[DFT-PBEsol] YBiO4 (P2/c) (remark: doubtful): orientationally averaged electronic relative permittivity εr,∞ = 6.645, average lattice thermal conductivity at room temperature = 3.449 W/(m K), average lattice thermal conductivity of the isotopically pure crystal at room temperature = 3.450 W/(m K), polarization-averaged long-wavelength refractive index = 2.578
[DFT-r2SCAN] La2SeSCl2 (Pmn21): orientationally averaged electronic relative permittivity εr,∞ = 5.990, polarization-averaged long-wavelength refractive index = 2.447
[DFT-r2SCAN] BeCd2SeTe2 (Imm2): orientationally averaged electronic relative permittivity εr,∞ = 7.100, polarization-averaged long-wavelength refractive index = 2.664
[DFT-PBEsol] Ca4NPTe (Cmcm), on the lattice of Ca4NAsTe (remark: doubtful): orientationally averaged electronic relative permittivity εr,∞ = 8.004, polarization-averaged long-wavelength refractive index = 2.829
[DFT-r2SCAN] LiAg4F5 (I4/m) (remark: doubtful): orientationally averaged electronic relative permittivity εr,∞ = 4.576, polarization-averaged long-wavelength refractive index = 2.139
[DFT-PBEsol] LaLuNb2O8 (Cm): orientationally averaged electronic relative permittivity εr,∞ = 5.340, polarization-averaged long-wavelength refractive index = 2.311
[DFT-PBEsol] FrCsAgInCl6 (F-43m) (remark: doubtful): orientationally averaged electronic relative permittivity εr,∞ = 4.053, polarization-averaged long-wavelength refractive index = 2.013
[DFT-r2SCAN] CsKRbBiF6 (R3): orientationally averaged electronic relative permittivity εr,∞ = 2.224, polarization-averaged long-wavelength refractive index = 1.491, birefringence n∥ − n⊥ relative to the optic axis = -0.015
[r2SCAN+D3(BJ)-ATM] K2HgCl4 (C2/m): orientationally averaged electronic relative permittivity εr,∞ = 2.874, polarization-averaged long-wavelength refractive index = 1.695
[r2SCAN+D4] Bi2Se3 (R-3c) (remark: doubtful): orientationally averaged electronic relative permittivity εr,∞ = 15.49, polarization-averaged long-wavelength refractive index = 3.936; vs measured: Bi2Se3 (R-3m): electronic permittivity = 25.6 (in the basal plane, infrared reflectivity)
[GAM] K4InI5 (I4/m): orientationally averaged electronic relative permittivity εr,∞ = 3.416, polarization-averaged long-wavelength refractive index = 1.848, birefringence n∥ − n⊥ relative to the optic axis = 0.073
[HLE16] cuprous aluminum tetrachloride (CuAlCl4) (C2): orientationally averaged electronic relative permittivity εr,∞ = 2.400, polarization-averaged long-wavelength refractive index = 1.549
[DFT-PBEsol] Pb3CdSe4 (C2/m), -0.75% biaxial strain in the (010) plane (remark: doubtful): orientationally averaged electronic relative permittivity εr,∞ = 19.59, polarization-averaged long-wavelength refractive index = 4.426
[DFT-PBEsol] B4AsP3 (Cm): orientationally averaged electronic relative permittivity εr,∞ = 9.407, polarization-averaged long-wavelength refractive index = 3.067
[DFT-PBEsol] CsRbAgSb (Ama2), +3% biaxial strain in the (001) plane, other dimensions held (remark: doubtful): orientationally averaged electronic relative permittivity εr,∞ = 6.902, polarization-averaged long-wavelength refractive index = 2.627
[DFT-PBEsol] RbSnInBr5Cl (P1): orientationally averaged electronic relative permittivity εr,∞ = 3.499, polarization-averaged long-wavelength refractive index = 1.871
[DFT-r2SCAN] MgZnHfO4 (Cm): orientationally averaged electronic relative permittivity εr,∞ = 3.521, polarization-averaged long-wavelength refractive index = 1.876
[DFT-PBEsol] Cs6Au4BrCl (I4/mmm): orientationally averaged electronic relative permittivity εr,∞ = 4.738, polarization-averaged long-wavelength refractive index = 2.177, birefringence n∥ − n⊥ relative to the optic axis = -0.104
[r2SCAN+D3(BJ)] CsCd2BO3Cl2 (R32): orientationally averaged electronic relative permittivity εr,∞ = 2.434, polarization-averaged long-wavelength refractive index = 1.560, birefringence n∥ − n⊥ relative to the optic axis = -0.008
[SOGGA11] Na3WO3F3 (R3), -1.2% uniaxial strain along [0001]: orientationally averaged electronic relative permittivity εr,∞ = 2.269, polarization-averaged long-wavelength refractive index = 1.506, birefringence n∥ − n⊥ relative to the optic axis = -0.071
[DFT-PBEsol] Al3GaS4Te2 (Cm): orientationally averaged electronic relative permittivity εr,∞ = 6.215, polarization-averaged long-wavelength refractive index = 2.493
[DFT (LDA)] Cs2Pb2O3 (R-3m) (remark: doubtful): orientationally averaged electronic relative permittivity εr,∞ = 5.122, polarization-averaged long-wavelength refractive index = 2.263
[r2SCAN+D3(BJ)-ATM] CsIBr6 (R-3m): orientationally averaged electronic relative permittivity εr,∞ = 5.972, polarization-averaged long-wavelength refractive index = 2.444
[DFT-PBEsol] TlHgRhI6 (P312) (remark: doubtful): orientationally averaged electronic relative permittivity εr,∞ = 8.066, polarization-averaged long-wavelength refractive index = 2.840
[DFT-PBEsol] SrCaGe2Se4 (P2/m), +1.2% biaxial strain in the (001) plane (remark: doubtful): orientationally averaged electronic relative permittivity εr,∞ = 10.55, polarization-averaged long-wavelength refractive index = 3.248
[r2SCAN+D4] AgBSSe (I212121): orientationally averaged electronic relative permittivity εr,∞ = 7.701, polarization-averaged long-wavelength refractive index = 2.775
[r2SCAN+D3(BJ)] lithium indium oxide (LiInO2) (I-42d): orientationally averaged electronic relative permittivity εr,∞ = 3.720, polarization-averaged long-wavelength refractive index = 1.929, birefringence n∥ − n⊥ relative to the optic axis = 0.039
[HLE16] BaSnZr2O6 (Imm2): orientationally averaged electronic relative permittivity εr,∞ = 4.750, polarization-averaged long-wavelength refractive index = 2.179
[HLE16] SbInO3 (Pnma): orientationally averaged electronic relative permittivity εr,∞ = 4.836, polarization-averaged long-wavelength refractive index = 2.199
[DFT-r2SCAN] Ca2AlIn3O8 (Pm): orientationally averaged electronic relative permittivity εr,∞ = 3.658, polarization-averaged long-wavelength refractive index = 1.913
[DFT-PBEsol] K3NaW2O8 (P-3m1): orientationally averaged electronic relative permittivity εr,∞ = 2.703, polarization-averaged long-wavelength refractive index = 1.644, birefringence n∥ − n⊥ relative to the optic axis = 0.033
[r2SCAN+D3(BJ)-ATM] alumina (Al2O3) (Pnma): orientationally averaged electronic relative permittivity εr,∞ = 2.784, polarization-averaged long-wavelength refractive index = 1.669; vs measured: Al2O3 (phase not stated): electronic permittivity = 3.1 (square of refractive index); Al2O3 (sapphire, R-3c): refractive index = 1.769 (at 589.3 nm, 293 K)